Calculated properties

orthorhombic CaMg3H8 (Immm), under 3 GPa pressure / GLLB-SC / theoretical band gap Eg: 5.58 eV
rhombohedral Al2CS (R3m), -1% uniaxial strain parallel to [11-20] / LDA (remark: without LO-TO splitting) / ω_max(Γ): 751 1/cm
8H-SiC (P63mc) / vdW-DF2 (remark: doubtful: it includes the strain energy of another functional's geometry) / formation energy: -0.24 eV per atom; vs measured: SiC (β, cubic, F-43m): formation enthalpy = -65.3 kJ/mol (298 K)
tetragonal Hf4CrN5 (I4/m), under biaxial strain of -1% in the (001) plane / PBEsol / net magnetization: 0.18 μB/atom
rhombohedral Bi2Te3 (R-3m) / PBE+D3(BJ) / cell volume per atom: 33.6 Å³ per atom; vs measured: volume = 33.95 Å³/atom (diffraction)
orthorhombic AlB5P6 (Amm2) / PET-OMAD-S (machine-learned potential) (remark: doubtful: it includes the strain energy of another functional's geometry) / formation energy: 0.16 eV per atom
monoclinic TiSi2O6 (C2) / LDA+U (remark: doubtful) / electron effective mass m*: 3.86 m0
HfSnSi2O8 (I-4m2), -1% uniaxial strain along [001] / PBEsol / electron effective mass m*: 0.42 m0